DFT results

Calculations on a neutral O vacancy (site 3 of 4) in SnGe2SiO8 (Imm2) (36-atom cell) with HSE06@PBE yield a calculated maximum gap around the Fermi energy of 2.938 eV and a calculated E_gap (HOMO-LUMO) of 2.938 eV. Calculations on Sn2Zn2Ni3 (C2/m, No. 12) with PET-OMat-S (machine-learned potential) yield a volume per atom of 16.6 Å3/atom. Experiment gives CdTe (zinc blende, F-43m) an electron affinity of 4.28 eV (300 K). With HSE06@PBE, we obtain for the (1 1 0) surface of CdTe (6.9 Å film) a CBM depth below vacuum of 3.40 eV. Calculations on the neutral V(Li) defect in ferroelectric TaLiO3 (R3c, No. 161) (40-atom cell, from the pure elements) with optB88-vdW (remark: doubtful: it includes the strain energy of another functional's geometry) yield a formation energy of 5.38 eV. With PBE, we obtain for ordered Sc0.5Al0.5N (P3m1, No. 156) a cell parameter a of 3.340 Å and a c-axis length of 5.196 Å. Calculations on an atomically thin sheet of SnPbO2 (P4mm, No. 99) (3 layers) with HSE06@PBE yield a calculated band gap of 0.94 eV. Calculations on the (010) surface of HfZrO4 (Pc) (5.2 Å film) with r2SCAN yield a CBM depth below vacuum of 3.19 eV. With PBE, we obtain for Ga2Al2P3N (Fmm2) a formation energy from the elements of -0.52 eV/atom. Calculations on TiZr2Si3O12 (P2, No. 3) with LDA (remark: doubtful) yield a hole effective mass (harmonic mean over directions) of 2.228 mₑ. With HSE06@PBE, we obtain for InGaAlN3 (P3m1) (under -1.5% of biaxial strain in the (0001) plane (on the ordered crystal's own axes)) a calculated maximum gap around the Fermi energy of 1.804 eV and a calculated E_gap (HOMO-LUMO) of 1.804 eV. With PBEsol, we obtain for the (010) surface of MnFeCo2 (Imm2) (8.0 Å film) a specific surface energy of 2.65 J/m². With PBEsol, we obtain for the (11-20) surface of α-Bi (13.6 Å film) an electronic density of states near the Fermi level (within about 0.2 eV) of 0.312 states/eV per atom. With r2SCAN, we obtain for ordered In0.5Sc0.25Al0.25N (Cm, No. 8) a calculated smallest direct gap of 1.479 eV. With WC, we obtain for the (10-10) surface of ZrN (P63/mmc) (8.2 Å film) an electronic density of states near the Fermi level (within about 0.2 eV) of 0.380 states/eV per atom. Calculations on a sheet of AsN (Cmc21) (3 layers) with LDA yield an energy of cleavage of 0.34 J/m². With PBE, we obtain for CoZn2Cd2MgO6 (Cm, No. 8) a magnetic moment of 0.26 μB per atom. Calculations on the (11-20) surface of ordered CdS0.2Se0.4Te0.4 (R3m, No. 160) (6.7 Å film) with PET-OMAD-S+D3(BJ) (machine-learned potential) yield a specific surface energy of 0.52 J/m². With r2SCAN, we obtain for an atomically thin sheet of ordered MoS1.5Se0.5 (Cm, No. 8) (1 layer) (remark: doubtful) an E_vac − E_VBM of 5.77 eV. With PBEsol, we obtain for the neutral V(B) defect in BN (Cmc21, No. 36) (under -3% of biaxial strain in the (10-10) plane, 32-atom cell) a mean outward displacement of first-shell atoms from the defect site of 0.103 Å and a displacement d_max of the most displaced host atom of 0.142 Å. Calculations on Ag3Li (I4/mmm, No. 139) with PBE yield an electronic density of states near the Fermi level (within about 0.4 eV) of 0.286 states/eV per atom. Calculations on an atomically thin sheet of WSSe (P-3m1, No. 164) (5 layers) with PBE (remark: doubtful) yield an E_vac − E_VBM of 4.35 eV. When BiNaS2 (alloy, Fm-3m) is measured, the band gap is 1.4 eV (nanostructure, optical absorption). Calculations on the (11-20) surface of BiNaS2 (R-3m, No. 166) (8.0 Å film) with HSE06@PBE yield a calculated smallest direct gap of 2.671 eV. Calculations on an atomically thin sheet of WNbS4 (Cm, No. 8) (1 layer) with optB86b-vdW yield an electronic density of states near the Fermi level (within about 0.2 eV) of 0.465 states/eV per atom. Measurements on Si0.5Ge0.5 (alloy, amorphous) find an optical gap of 1.43 eV (film, hydrogenated a-Si,Ge:H, about 50 at.% Ge, magnetron sputtered, Tauc plot). Calculations on the (1 0 0) surface of ordered Si0.5Ge0.5 (I-4m2, No. 119) (7.8 Å film, hydrogen-capped) with PBEsol yield a calculated band gap of 1.03 eV. Calculations on ordered Sn0.5Si0.5O2 (C2, No. 5) with SevenNet-l3i5+D3(BJ) (machine-learned potential) yield a bulk modulus K of 19 GPa. With HSE06, we obtain for the (11-20) surface of ZrSiC2 (R3m, No. 160) (8.2 Å film) a calculated smallest direct gap of 1.500 eV. Calculations on ordered W1.5Mo0.5Ru (Amm2, No. 38) with r2SCAN yield a volumetric mass density of 15.43 g/cm^3, an avg. NN distance rNN of 2.704 Å, a cell parameter a of 3.894 Å, a lattice constant b of 3.866 Å, a c-axis length of 12.14 Å and an average nearest-neighbor distance around Mo (CN = 8) of 2.715 Å. As measured, MnPS3 (C2/m) has an ordered moment of 4.43 μB (monoclinic layered, antiferromagnetic, for Mn, neutron powder diffraction). Calculations on MnPS3 (C2/m, No. 12) with rVV10 (remark: not the ground state) yield a largest local magnetic moment (spin contribution) of 4.258 Bohr magnetons. Calculations on the (11-20) surface of Hg2PBr (R3m) (4.3 Å film) with PBE yield a CBM depth below vacuum of 3.80 eV. With PET-OMAD-S (machine-learned potential), we obtain for Cu3BrI2 (Imm2, No. 44) a min. optical phonon freq. at Γ (imag. as negative) of 44.77 1/cm. Calculations on the (0 0 1) surface of TiMgO3 (C2/m, No. 12) (5.9 Å film) with rigid-ion Morse (force field) yield a specific surface energy of 1.06 J/m². Calculations on P substituting for Si in SnGe6Si (P3m1) (1 in 4) with rev-vdW-DF2 (remark: doubtful: it includes the strain energy of another functional's geometry) yield a substitution energy of 0.25 eV.